Computed values

Within hybrid DFT (HSE06), TbNiC₂ (Amm2) is found to have a calculated band-gap energy of 0.00 eV. Within PBE0, PbLa₂Nb₂O₉ (I4/mmm) is found to have a calculated band-gap energy of 3.41 eV. As measured, unstrained LuVO4 (I41/amd) has a band gap of 3.87 eV (luminescence excitation spectra). scheelite lutetium orthovanadate (+2.4% uniaxial strain along [100], other dimensions held) was studied in hybrid DFT (HSE06), where its calculated band-gap energy equals 4.08 eV. LuHBrI (P-3m1) was studied in HSE06+D3(BJ), where its calculated band-gap energy equals 4.02 eV. Within hybrid DFT (HSE06), Hf₂ZrSiC₄ (P3m1) (P3m1 order with 40% unlike pairs) is found to have a calculated band-gap energy of 1.76 eV. SnPtO₄ (Cmmm) (-0.75% biaxial strain in the (100) plane) was studied in r2SCAN+D3(BJ), where its calculated band-gap energy equals 0.24 eV. Sr2TaNbN2O4 (I4) was studied in DFT (r2SCAN), where its calculated band-gap energy equals 1.78 eV. Within hybrid DFT (HSE06), TaW₃Pt₂ (Cmmm) is found to have a calculated band-gap energy of 0.00 eV. Within hybrid DFT (HSE06), MoAl₅ (R-3c) is found to have a calculated band-gap energy of 0.00 eV. HfPt₂SSe₅ (Cm) was studied in HSE06+D3, where its calculated band-gap energy equals 1.17 eV. BaFeS2O8 (P-3m1) (-0.75% uniaxial strain along [0001]) was studied in DFT (r2SCAN), where its calculated band-gap energy equals 0.84 eV. In experiments on unstrained Nb3B4 (Immm), the band gap is 0 eV (metallic, no gap). Within MS2, Nb3B4 (Immm) (+0.8% biaxial strain in the (010) plane) is found to have a calculated band-gap energy of 0.00 eV. In the lab, MoSe2 (3-layer polytype, R3m) shows an optical gap of 1.51 eV (nanostructure, 2 layers, photoluminescence). Within MVS, 3R-molybdenum diselenide (R3m) is found to have a calculated band-gap energy of 0.97 eV. Bi₂YS₄Cl (C2/m) was studied in M06-HF, where its calculated band-gap energy equals 6.92 eV. Within DFT (r2SCAN), CoNi₂InSb (P-6m2) (-0.75% uniaxial strain along [1-100]) is found to have a calculated band-gap energy of 0.00 eV. BiAs₃Se₆ (P2₁/m) (-0.75% biaxial strain in the (001) plane) was studied in B3LYP, where its calculated band-gap energy equals 1.54 eV. Within PBEsol+DMFT, NiWSe₄ (P2/c) is found to have a calculated band-gap energy of 0.00 eV. ordered Sn₀.₅Si₀.₁₂₅Ge₀.₃₇₅ (Pmm2) was studied in SOGGA, where its calculated band-gap energy equals 0.00 eV. Within HSE12s, Pu₂O₂S (plutonium(III) oxysulfide) (P-3m1) (+1.6% uniaxial strain along [0001]) is found to have a calculated band-gap energy of 1.40 eV. As measured, unstrained Cu2ZnSiTe4 (tetragonal, I-42m) has a band gap of 1.47 eV. Within M06-HF, stannite Cu2ZnSiTe4 (I-42m) (+1.6% biaxial strain in the (001) plane) is found to have a calculated band-gap energy of 5.71 eV. Mg₂PbSnS₄ (P2/m) was studied in hybrid DFT (HSE06), where its calculated band-gap energy equals 1.10 eV. Within PBEsol+D3(BJ), Cs₂PbTe₂ (Ibam) (-2.4% biaxial strain in the (001) plane) is found to have a calculated band-gap energy of 1.61 eV. Measurements on PdIn (Pm-3m) find a band gap of 0 eV (B2, a metal, no gap). CsCl-type PdIn was studied in SCAN+rVV10, where its calculated band-gap energy equals 0.00 eV. Within DFT (r2SCAN), Hf₇AlC₂N₂ (Pmm2) (+1.5% biaxial strain in the (001) plane) is found to have a calculated band-gap energy of 0.00 eV.